At the HSE06 level, the point defect F_i^0 in LaSe2 (C2/m) (24-atom cell) shows a theoretical maximum gap around the Fermi energy of 2.046 eV and a theoretical energy of the lowest unoccupied state relative to the highest occupied state of 0.000 eV. As measured, LaSe2 (P21/c) has a band gap of 1.06 eV (film, optical transmission).

At the PET-OMat-S (machine-learned potential) level, the point defect Au_Mg (site 2 of 3) in Mg6LaCu2 (P4/mmm) (1 in 24) shows a ΔE_sub of -1.3 eV.

At the PBEsol level, Ca6NiRhCu2 (Pm) shows a formation energy of -0.1 eV per atom.

According to PBEsol, O substituting for P (site 2 of 2) in Sr8AuP5 (I-4) (1 in 10) (remark: doubtful: the moment doesn't fit the electron count, so bands are partly filled on this k-mesh) has a total magnetic moment per cell of 0.835 μB and a largest local spin magnetic moment μ_spin of 0.091 μB.

At the vdW-DF3-opt2 level, the point defect Cu_Ga in InGaO3 II (1 in 6) shows a ΔE_sub of 4.0 eV.

According to PBEsol, Zr3GeO8 (P-43m) (remark: doubtful) has a directional harmonic mean hole mass ⟨1/m_h*⟩⁻¹ of 2.720 m0.

According to PBEsol, TaW8 (I4/mmm) has a formation energy of -0.1 eV per atom.

According to HSE06, the CaPdSeO6 (11-20) surface (P312) (10.0 Å film) has a CBM depth below vacuum of 5.4 eV.

At the TASK level, the point defect Al_Ga in Ga4SnSb2Te (I-42m) (1 in 16) shows a theoretical maximum gap around the Fermi energy of 0.818 eV and a theoretical energy of the lowest unoccupied state relative to the highest occupied state of 0.818 eV.

At the PBEsol level, CaIrCoSi2 (I-4m2) shows a compression modulus of 139 GPa.

According to HSEsol, BaSrLa2V2O8 (Amm2) has a largest local spin magnetic moment μ_spin of 1.570 μB.

According to r2SCAN, the point defect W_Rh^0 (next to 10 Rh and 2 W) in WRh5 (P-62m) (36-atom cell) has an average outward breathing displacement of the defect's nearest neighbours of -0.009 Å and a maximum atomic displacement in the host lattice of 0.058 Å.